Computed values

W2Mo3S10 (space group Cm, monoclinic) by HSE06+D3(BJ) => calculated smallest direct gap 2.057 eV [observed: Mo0.6W0.4S2 (alloy, P63/mmc): optical gap 1.83 eV (film, 5.2 nm, A exciton peak in optical transmission)]
ZrPt5As (space group P4/mmm, tetragonal) by HSE06 => density of states within about 0.4 eV of the Fermi level 0.296 states/eV per atom
Zr2SeS (space group Pc, monoclinic) by mTASK (remark: doubtful) => refractive index at 193 nm 2.282, extinction coefficient at 193 nm 1.722
PtAu2Zn (space group P4mm), Cu substituting for Zn, 1 in 8 by SCAN+rVV10 => density of states within about 0.4 eV of the Fermi level 0.295 states/eV per atom
GeSi4 (space group I41/amd, tetragonal), Sn replacing Ge, substituted fraction x = 1/10 by TPSS => calculated widest gap near the Fermi level 0.502 eV, calculated gap between filled and empty levels 0.502 eV [observed: Si0.8Ge0.2 (alloy, amorphous): optical gap 1.62 eV (film, hydrogenated (a-Si1-xGex:H), glow discharge)]
AgBSe2 (space group I-42d, tetragonal), (110) facet, t_film = 10.0 Å by r²SCAN+D3(BJ)-ATM => calculated band gap 1.94 eV
MnAu3Cu4 (space group Pmma), Zn substituting for Mn, 1 in 4 by r2SCAN => substitution energy 0.02 eV
SrLaCoH6 (space group F-43m, cubic), (110) facet, t_film = 7.7 Å by PBEsol => distance between the film's outermost nuclei 7.102 Å, shortest distance between two atoms 1.593 Å
SiP (space group R-3m, rhombohedral), two-dimensional crystal, number of layers: 3 by r²SCAN+D3(BJ) => electron affinity 4.24 eV
NbNiSi (space group P4/nmm, tetragonal), (100) facet, t_film = 8.8 Å by r2SCAN => mean distance to the nearest neighbour 2.395 Å, distance between the film's outermost nuclei 7.387 Å, shortest distance between two atoms 2.273 Å
Sc5Sn3 (space group P63/mcm, hexagonal), neutral interstitial H atom, supercell of 32 atoms, under tin-rich conditions by LDA (remark: doubtful: it includes the strain energy of another functional's geometry) => formation energy -1.04 eV
Pd5Sn (space group C2/m), (110) surface, 10.8 Å film by HSE12 (remark: doubtful: it includes the strain energy of another functional's geometry) => surface energy 1.44 J/m²
CaOBr, Cl substituting for Br in a sheet, 1 in 8 by r2SCAN => substitution energy -0.49 eV
KNaTeBr6 (space group P312, trigonal), neutral interstitial Li atom, vs. pure elements, 27 atoms/cell by r2SCAN => formation energy -1.49 eV
NaNpCO5 (space group Pmn21), neutral O interstitial, 32-atom cell by PBEsol => calculated widest gap near the Fermi level 0.978 eV, calculated gap between filled and empty levels 0.000 eV
Cd4HgSe2Te3 (space group R3m), (010) surface, 6.7 Å film by r2SCAN => ionization potential 5.53 eV
Zr3GeO8 (space group I-42m), Li substituting for Ge, 1 in 4 by r2SCAN => lattice constant a 5.056 Å, lattice constant c 10.38 Å, mean distance from the doped site to its 4 nearest neighbours 1.921 Å, change in volume per atom 0.522 %
SrMg2PtGa (space group I4mm, tetragonal), (100) facet, t_film = 4.4 Å by HISS+SOC => work function 2.78 eV
TaIrZn2 (space group I-4m2), (100) surface, 8.3 Å film by r2SCAN => work function 4.72 eV
ZrIn6 (space group Fm-3m, cubic) by r2SCAN => lattice constant a 8.895 Å
KMnCl3 (space group P4/mbm, tetragonal), (100) facet, t_film = 10.3 Å by r2SCAN (remark: not the ground state) => ionization potential 5.90 eV
CoVO4 (space group C2/m, monoclinic), (001) facet, t_film = 5.9 Å by r2SCAN => largest spin moment on one atom 2.467 μB
ScInGaN3 (space group C2) by rVV10 => calculated widest gap near the Fermi level 1.920 eV, calculated gap between filled and empty levels 1.920 eV
Zr2V3Ru (space group P63/mmc, hexagonal), (10-10) facet, t_film = 4.5 Å by PET-OMAD-S (machine-learned potential) => surface energy 2.20 J/m²